DFT results

tetragonal MgNaSb (space group P4/nmm) | HSE12 | computed Eg^dir: 1.935 eV
rhombohedral Cd4STe4Zn (space group R3m) | SCAN (remark: doubtful: it includes the strain energy of another functional's geometry) | formation energy: -0.50 eV/atom
orthorhombic AlFe3Ga2Ni3Ta3 (space group Imm2) | DFT (r2SCAN) | ρ_calc: 11.10 g/cm^3 | average nearest-neighbor distance: 2.565 Å | unit-cell edge length a: 4.202 Å | b-axis lattice constant: 12.61 Å | cell length c: 5.946 Å | mean Al–neighbor distance (8 nearest neighbors): 2.561 Å
trigonal CsF6HgY (space group P312), +2% uniaxial strain along [0001], other dimensions held | DFT-PBEsol | computed energy band gap: 3.44 eV
monoclinic Ca4GeP4Sn (space group Cm) | PBEsol+D3(BJ) (remark: doubtful: the gap is so narrow that the bands may be crossed or inverted) | computed energy band gap: 0.13 eV
orthorhombic CN6O (space group Pnma), at 2 GPa | SCAN+rVV10 | computed energy band gap: 3.87 eV
cubic AsRhSe (space group P213), at 20 GPa | DFT-PBEsol | lowest zone-centre optic mode frequency (negative when imaginary): 130.7 cm⁻¹ | average ε∞: 18.91 | n∞ (orientational average): 4.349 | birefringence (ne − no): 0.000
trigonal BaO8Si2Sr2Zn (space group P-3m1) | hybrid DFT (HSE06) | formation energy: -2.87 eV/atom
monoclinic HfSe2SnTe2 (space group Pm) | rVV10 | bulk elastic modulus: 27 GPa
tetragonal tetrapalladium sulfide (Pd4S) (space group P-421c), +1.2% uniaxial strain along [100] | r2SCAN+SOC | average volume per atom: 14.9 Å³/atom
tetragonal HgMgS2 (space group I-42d) | PET-OMat-S (machine-learned potential) (remark: without LO-TO splitting) | highest optical phonon frequency at Γ: 341 cm⁻¹
KAuSe2 (space group P4/mbm), -3% biaxial strain in the (100) plane | PET-MAD-S 1.6 (machine-learned potential) (remark: without LO-TO splitting) | highest optical phonon frequency at Γ: 230 cm⁻¹ [observed: unstrained KAuSe2 (P4/mbm): highest zone-centre phonon = 231 cm⁻¹ (far-infrared absorption)]